Calculated properties

Experimentally, ZnTe (F-43m) has a volume of 28.22 Å³/atom (diffraction). Within PBEsol, ZnTe is found to have a V/N of 27.9 Å^3/atom.